Calculated properties

| formula | space group | system | theory | remark | result | measured |
|---|---|---|---|---|---|---|
| potassium lithium arsenide (KLi₂As) | R3̄m | - | PET-OMat-S (machine-learned potential) | - | volume 24.3 Å3/atom | - |
| Rb4KF5 | I4/m | (110) surface, 12.4 Å film | r²SCAN+rVV10 | - | CBM depth below vacuum 0.41 eV | - |
| Fe3Sn | P63/mmc | - | r²SCAN | - | density of states within about 0.4 eV of the Fermi energy 0.520 states/eV per atom; spin polarisation in the vicinity of the Fermi level -27.40 %; maximum site-projected spin moment 2.641 Bohr magnetons | ordered moment 2.27 μB (single crystal, for Fe, 2 K, SQUID saturation magnetisation per Fe) |
| Rb₂ZrCl₄Br₂ | I4/m | - | HSE | - | volume 33.3 Å3/atom | - |
| tantalum molybdenum nitride (TaMoN) | P4/nmm | (110)-oriented surface, 10.8 Å thin film | r²SCAN+SOC | - | surface energy γ 2.53 J m-2 | - |
| RuZn6 | Fm-3m | In substituting for Zn, 1 in 24 | HSEsol | - | density of states within about 0.4 eV of the Fermi energy 0.299 states/eV per atom | - |
| Bi2Pd | Pa-3 | Sn substituting for Bi, 1 in 16 | MS-PBEl | doubtful: it includes the strain energy of another functional's geometry | substitutional energy -0.10 eV | - |
| W₂Al intermetallic | P3̄m1 | (112̄0)-oriented surface, 8.9 Å thin film | HSE | - | vacuum work function 5.04 eV | - |
| TiTa5Al2C4 | P3m1 | Hf substituting for Ti, 1 in 4 | GGA-PBEsol | - | substitutional energy 0.22 eV | - |
| AlB2-type HfB2 | P6/mmm | (10-11) surface, 19.2 Å film | r²SCAN | - | vacuum work function 4.29 eV | HfB2 (P6/mmm): work function 3.54 eV (extrapolated to 0 K from linear high-temperature dependence) |
| strontium palladium silicide (SrPd₂Si₂) | I4/mmm | (100)-oriented surface, 4.3 Å thin film | HSEsol | - | vacuum work function 3.54 eV | - |
| titanium silicide (Ti₅Si₄) | P4₁2₁2 | - | r²SCAN+D3(BJ)-ATM | - | density of states within about 0.4 eV of the Fermi energy 0.590 states/eV per atom | - |
| ZrTaIr2 | P4/mmm | neutral Ir-on-Zr antisite, 32-atom cell | r²SCAN+SOC | - | density of states within about 0.4 eV of the Fermi energy 0.722 states/eV per atom | - |
| Ge₆SnSi₃C₆ | Pm | - | r²SCAN | - | calculated band gap 0.51 eV | - |
| Sc2Ni2O7 | Fd-3m | Co substituting for Ni, 1 in 8 | r²SCAN | - | substitutional energy -0.43 eV | - |
| Zr3Ta2AlC2 | P3m1 | Zn substituting for Al, 1 in 4 | r²SCAN | - | substitutional energy 0.75 eV | - |
| Sc4In2O | I4/mmm | (001) surface, 15.1 Å film | r²SCAN+D3(BJ)-ATM | - | density of states within about 0.2 eV of the Fermi energy 0.479 states/eV per atom | - |
| Fe₁₂CoNi₃ intermetallic | Pm3̄m | - | EAM (force field) | - | B_0 163 GPa | - |
| C₃N₂H₄I | C2/m | - | LDA | - | volume 11.5 Å3/atom | - |
| Ca₂Pb₄Te₂Se₃S | Pmmm | - | PET-OMat-S (machine-learned potential) | - | B_0 44 GPa | - |
| Mg2Ni3Si | R-3m | neutral Mg-on-Ni antisite, 24-atom cell, from the pure elements | SCAN | doubtful: it includes the strain energy of another functional's geometry | formation enthalpy 1.56 eV | - |
| lanthanum aluminum oxide (La₃AlO) | Pm3̄m | neutral missing lanthanum atom (VLa), supercell of 40 atoms | HSE | - | density of states within about 0.4 eV of the Fermi energy 0.470 states/eV per atom | - |
| VFeIrPt | Pmmm | Ru substituting for Fe, 1 in 8 | GGA-PBEsol | doubtful | substitutional energy 0.18 eV | - |
| Si₃Ge₅O₁₆ | P1 | - | r²SCAN | - | density ρ 3.868 g cm⁻³; average nearest-neighbor distance ⟨d_NN⟩ 1.662 Å; unit-cell edge length a 7.285 Å; unit-cell parameter b 7.344 Å; c-axis lattice parameter 7.409 Å; average bond length from Si to its 4 closest atoms 1.622 Å | - |